Calculated properties

We ran r2SCAN+rVV10 on AgHg2InTe4 (I-4, No. 82) and found that its volume is 34.1 A^3/atom. We ran HSE06 on CsSmSiS4 (P212121) and found that its volume is 28.2 A^3/atom. As measured, CsSmSiS4 (P212121) has a volume of 27.34 Å³/atom (diffraction).